CaO9Sr2Ti3 (space group P4/mmm) was studied in r2SCAN, where its hole mass (in the ab plane) equals 1.9 m_e and its hole mass (along c) equals 1.9 m_e.
C12H18MnO14S2 (space group P-1) was studied in HSE06, where its calculated band gap equals 3.0 eV.
Within r2SCAN, Ag4MgZn8 (space group Pmm2) is found to have a wavelength (dip in reflectance) of 540 nm and a reflectance (dip in reflectance) of 62 %.
Ba2CeP4Th (space group P2/m) was studied in r2SCAN+rVV10, where its mean Bader charge (Ba) equals 1.33 e, its mean Bader charge (Ce) equals 1.74 e, its mean Bader charge (Th) equals 2.09 e and its mean Bader charge (P) equals -1.62 e.
AmBa2NaO6 (space group Fm-3m) was studied in r2SCAN, where its mean Bader basin volume (Na) equals 7.1 Å³, its mean Bader basin volume (Ba) equals 23.8 Å³, its mean Bader basin volume (Am) equals 12.2 Å³ and its mean Bader basin volume (O) equals 14.3 Å³.
Fe3Al (space group Immm) was studied in r2SCAN, where its energy of formation equals -0.2 eV/atom. In experiments on Fe3Al (Fm-3m), the formation enthalpy is -78 kJ/mol (assessed experimental data).
AlCuSr (space group P4/nmm) was studied in r2SCAN, where its states at the Fermi level equals 0.61 per eV per atom.
Y6PtBi2 (space group P-62m) was studied in r2SCAN+rVV10, where its electrons per atom (filled shells, Y 4d) equals 2.1, its band centre from the Fermi level (filled shells, Y 4d) equals -1.90 eV, its electrons per atom (filled shells, Pt 5d) equals 8.9, its band centre from the Fermi level (filled shells, Pt 5d) equals -3.64 eV, its electrons per atom (filled shells, Bi 6s) equals 1.6 and its band centre from the Fermi level (filled shells, Bi 6s) equals -11.48 eV.